* ordered PbS$_{0.5}$Se$_{0.5}$ (R$\bar{3}$m), point defect P$_{S}$, +1.5% biaxial strain in the (0001) plane (cubic {111}), 14.3% P substitution: PBE calculated electronic gap between occupied and empty levels 0.000 eV, calculated largest spacing between adjacent energy levels near the Fermi level 0.350 eV; vs measured: undoped PbS0.5Se0.5 (alloy, Fm-3m): band gap 0.33 eV (300 K)
* SnGeSi (Pm), neutral point defect Sn$_{Si}$ (next to 2 Ge, 1 Si and 1 Sn), simulation box of 24 atoms: PBE calculated electronic gap between occupied and empty levels 0.000 eV
* Al$_3$PSb$_2$ (Imm2), point defect Si$_{Al}$ (next to 2 P and 2 Sb), doped with 6.67% silicon: PBE0 calculated electronic gap between occupied and empty levels 1.050 eV, total spin magnetic moment of the cell 1 μB, largest on-site spin moment 0.107 μB
* ordered Ge$_{1.5}$Si$_{1.5}$N$_4$ (Pm), neutral point defect V$_{Si}$ (site 2 of 3), simulation box of 42 atoms: PBE (remark: doubtful) calculated electronic gap between occupied and empty levels 0.147 eV